First-principles data

Q: What does DFT (r2SCAN) give for Ti4TaN5 (space group C2/m) (no spin)?
A: The volume is 9.7 Å³/atom.

Q: What does DFT (r2SCAN) give for PtGa (space group P4/mmm, #123)?
A: The volume is 14.8 Å³/atom.

Task: estimate the DFT (r2SCAN) result for Ba3Pt2TiO9 (space group P63/mmc).
Answer: volume 13.6 Å³/atom

Task: estimate the r2SCAN+rVV10 result for Tl₆HgMoP₈O₁₆F₁₆ (space group C2/m, #12).
Answer: volume 16.2 Å³/atom

Q: What does DFT (r2SCAN) give for NaMoN₂ (space group P6₃/mmc, #194)?
A: The volume is 10.9 Å³/atom.

Q: What does DFT (r2SCAN) give for BiOTe₂ (space group C2, #5)?
A: The volume is 26.7 Å³/atom.

Task: estimate the r2SCAN+rVV10 result for ordered MgSe₀.₇₅S₀.₂₅ (space group P4̄3m, #215).
Answer: volume 25.1 Å³/atom

Q: What does r2SCAN+rVV10 give for YBi₃(AsO₄)₄ (space group P4̄, #81)?
A: The volume is 12.3 Å³/atom.

Task: estimate the DFT (r2SCAN) result for Hf₂B₃ (space group Cmcm, #63).
Answer: volume 11.1 Å³/atom

Q: What does HSE06+D3 give for HgI₂ (space group Ibam, #72)?
A: The volume is 38.0 Å³/atom.
As measured, HgI2 (P42/nmc) has a volume of 39.46 Å³/atom (diffraction).

Q: What does DFT (r2SCAN) give for WIr2 (space group Cmcm)?
A: The volume is 14.6 Å³/atom.

Q: What does DFT (r2SCAN) give for Ti₁₁Pt₃B₁₂C₄ (space group P3̄m1, #164)?
A: The volume is 9.9 Å³/atom.